Benchmark for Th2SbN2 (I4/mmm)

Density
- calculated, DFT (r2SCAN): 8.94 g/cm³
- calculated, DFT (PBE): 8.92 g/cm³
- calculated, r2SCAN+rVV10: 9.07 g/cm³
- lab: 9.17 g/cm³ ((Na0.25Bi0.75)2O2Cl type, X-ray density)

Volume
- calculated, r2SCAN+rVV10: 22.47 Å³/atom
- calculated, r2SCAN+SOC: 22.68 Å³/atom
- calculated, CHGNet 0.3.0 (machine-learned potential): 22.65 Å³/atom
- calculated, DFT (r2SCAN): 22.81 Å³/atom
- calculated, the RPA on the volume (on r2SCAN's orbitals): 22.48 Å³/atom
- calculated, DFT (PBE): 22.84 Å³/atom
- calculated, DFT (PBEsol): 21.92 Å³/atom
- lab: 22.25 Å³/atom (diffraction)

Lattice constant a
- calculated, DFT (r2SCAN): 4.051 Å
- lab: 4.049 Å (X-ray diffraction)

Lattice constant c
- calculated, DFT (r2SCAN): 13.9 Å
- lab: 13.57 Å (diffraction)